At the HSE06@PBE level, fluorite cadmium(II) fluoride (space group No. 225) ((001)-plane biaxial strain: +0.8%) shows a calculated smallest direct gap of 5.568 eV. In experiments on unstrained CdF2 (Fm-3m), the smallest direct gap is 8.4 eV.
At the DFT (r2SCAN) level, Ba (space group Im-3m) (at 4.5 GPa) shows a mean Fermi velocity of 5.031 10⁵ m/s, a Drude plasma energy (mean over directions) of 4.232 eV and a resistivity times mean free path, ρλ (mean over directions) of 15.21 10⁻¹⁶ Ω m².
At the hybrid DFT (HSE06) level, cubic VCoSi (space group No. 216) shows a calculated smallest direct gap of 1.976 eV.
At the DFT (r2SCAN) level, TiNiGe half-Heusler (pressurized to 6 GPa) shows an electron effective mass of 0.91 m_e.
According to LDA+SOC, dhcp lanthanum has a density of states within about 0.2 eV of the Fermi level of 1.556 states/eV per atom.
According to DFT-PBEsol, hcp magnesium metal has an elastic constant C33 of 70.71 GPa, an elastic constant C44 of 19.26 GPa, a longitudinal speed of sound in a polycrystal of 6.022 km/s, a transverse speed of sound in a polycrystal of 3.365 km/s and an elastic Debye temperature of 395.1 K. As measured, it has a C33 of 61 GPa (hexagonal, single crystal, 298 K, adiabatic), a C44 of 16.4 GPa (experimental value quoted from the AIP Handbook), a longitudinal speed of sound of 5790 m/s (ultrasonic), a transverse speed of sound of 3153 m/s (hcp, polycrystal) and a Debye temperature of 320 K (calorimetric, from Cv measurements).
According to PET-OMAD-S (machine-learned potential), tetragonal ordered Sn$_{0.5}$Si$_{0.5}$O$_2$ (space group No. 88) has an elastic constant C44 of 51.59 GPa, a Poisson's ratio (Hill average) of 0.342, a longitudinal speed of sound in a polycrystal of 6.996 km/s, a transverse speed of sound in a polycrystal of 3.432 km/s and an elastic Debye temperature of 536.8 K.
At the AM05 level, B2 ScRu (space group No. 221) shows an elastic constant C44 of 48.41 GPa, a Drude plasma energy (mean over directions) of 7.543 eV, a resistivity times mean free path, ρλ (mean over directions) of 6.212 10⁻¹⁶ Ω m², a Poisson's ratio (Hill average) of 0.336, a longitudinal speed of sound in a polycrystal of 5.508 km/s and a transverse speed of sound in a polycrystal of 2.740 km/s.
According to WC, tetragonal IrCuIn$_2$ (space group No. 123) has a calculated band gap of 0.00 eV.
According to DFT (LDA), Cu3Sc2GaO6 (space group C2/m) (remark: doubtful: it includes the strain energy of another functional's geometry) has a formation energy of -2.26 eV/atom.
At the WC level, C54 titanium disilicide (+0.75% uniaxial strain parallel to [010]) shows a calculated band gap of 0.00 eV. Measurements on unstrained TiSi2 (face-centred orthorhombic, Fddd) find a band gap of 0 eV (a metal, no gap).
At the r²SCAN+D3(BJ) level, tetragonal HgGa$_2$Se$_4$ (mercury gallium selenide) (space group No. 82) (using the HgGa$_2$S$_4$ cell parameters) shows a calculated smallest direct gap of 1.683 eV. In experiments on unstrained HgGa2Se4 (thiogallate, I-4), the smallest direct gap is 1.95 eV (300 K, optical).
According to PBEsol+D3, tetragonal InAl$_2$P$_2$As (space group No. 119) (remark: doubtful) has an electron effective mass of 0.32 m_e.
At the SevenNet-l3i5 (machine-learned potential) level, tetragonal ordered Ge$_{0.75}$Si$_{0.25}$ (space group No. 115) (+4.5% uniaxial strain parallel to [001]) shows a volume of 23.2 Å³/atom.
At the DFT (r2SCAN) level, Li (space group Fm-3m) shows a density of states within about 0.2 eV of the Fermi level of 0.458 states/eV per atom, a mean Fermi velocity of 8.790 10⁵ m/s, a Drude plasma energy (mean over directions) of 6.890 eV and a resistivity times mean free path, ρλ (mean over directions) of 9.645 10⁻¹⁶ Ω m². Experiment gives Li (Im-3m) a plasma energy of 6.4 eV (by fitting optical data).
At the DFT-PBEsol level, PbHgO2 (space group R-3m) (on the lattice of BaHgO2) shows a calculated band gap of 1.52 eV.